First-principles data

DFT (r2SCAN) predicts that HfNbGaC (space group Pm) has a density ρ of 9.650 g cm⁻³, a mean nearest-neighbour (NN) spacing of 2.365 angstrom, a cell length a of 5.510 angstrom, a unit-cell edge length b of 3.181 angstrom, a lattice parameter c of 7.178 angstrom and a conventional unit-cell parameter β of 105.0 degrees.
r2SCAN+D3(BJ) predicts that C9H7As3 (space group P-1) (remark: without LO-TO splitting) has an ω<sub>max</sub>(Γ) of 3202 cm^-1.
TPSS predicts that marcasite FeS<sub>2</sub> (space group Pnnm) (uniaxial strain ε = +2.4% along [010]) has an electron band mass of 1.58 m_e.
DFT-PBEsol gives hexagonal Pt<sub>2</sub>Si (space group P6<sub>3</sub>/mmc) a cell volume per atom of 14.6 A^3/atom. Experimentally, Pt2Si (I4/mmm) has a volume of 15.49 Å³/atom (diffraction).